{"formula": "tetragonal CuNi6Co", "sg": "P4/mmm", "case": "-1.6% uniaxial strain along [001]", "xc": "PBE", "DOS within ~0.2 eV of EF [states/eV per atom]": 1.152, "near-EF spin polarization [%]": -70.65, "maximum local spin moment [μB]": 1.768}
{"formula": "Se", "sg": "C2/m", "case": "at 1 GPa", "xc": "LDA", "mean carrier speed at the Fermi energy [10⁵ m/s]": 5.717}
{"formula": "wurtzite GaP", "sg": "P6_3mc", "xc": "GW (G₀W₀@PBE)", "theoretical energy band gap [eV]": 2.12, "experimental value": "GaP (P63mc): band gap 2.19 eV (nanostructure, film, 10 K, photoluminescence excitation)"}
{"formula": "TiTa2NbRu4", "sg": "Cmmm", "case": "at 16 GPa", "xc": "PBEsol", "DOS within ~0.2 eV of EF [states/eV per atom]": 0.853}
{"formula": "tetragonal FeBa2TeO6", "sg": "I4/mmm", "xc": "BLYP+U", "DOS within ~0.4 eV of EF [states/eV per atom]": 0.063, "near-EF spin polarization [%]": -33.54, "maximum local spin moment [μB]": 4.005}
{"formula": "RhPd2", "sg": "C2/m", "xc": "PBE", "a-axis length [Å]": 14.28, "length of lattice vector b [Å]": 2.774, "c-axis length [Å]": 4.775, "crystallographic density Dx [g/cm^3]": 11.76, "mean nearest-neighbour distance [Å]": 2.709, "angle between the a and c axes of the conventional cell [deg]": 109.4}
{"formula": "zinc-blende ScN", "xc": "SevenNet-l3i5 (machine-learned potential)", "energy difference ΔE vs. the rock salt (B1) structure [meV atom⁻¹]": 304.0}
{"formula": "trigonal Pt3S2Se4", "sg": "P-3m1", "case": "-1.5% uniaxial strain along [11-20]", "xc": "PBE+D3(BJ)", "volume [Å³ per atom]": 18.9}
{"formula": "tetragonal Bi2Pd2Ba", "sg": "P4/mmm", "xc": "PET-OMat-S (machine-learned potential)", "isotropic shear modulus μ (Hill approximation) [GPa]": 15.62, "VRH-averaged elastic modulus E [GPa]": 42.28, "C11 [GPa]": 81.61, "C12 [GPa]": 21.82, "C13 [GPa]": 43.01, "C33 [GPa]": 54.79}
{"formula": "trigonal ZrLi2N2", "sg": "P-3m1", "xc": "PBEsol", "isotropic shear modulus μ (Hill approximation) [GPa]": 119.7, "VRH-averaged elastic modulus E [GPa]": 279.6, "C11 [GPa]": 367.0, "C12 [GPa]": 69.15, "C13 [GPa]": 58.93}
{"formula": "Al3P2As", "sg": "Imm2", "xc": "PBEsol+D3", "ΔEf [eV per atom]": -0.53}
{"formula": "vacancy-ordered double perovskite SnCs2Cl6", "xc": "r2SCAN+SOC", "isotropic shear modulus μ (Hill approximation) [GPa]": 6.50, "VRH-averaged elastic modulus E [GPa]": 16.45, "C11 [GPa]": 18.18, "C12 [GPa]": 8.47, "C44 [GPa]": 7.89}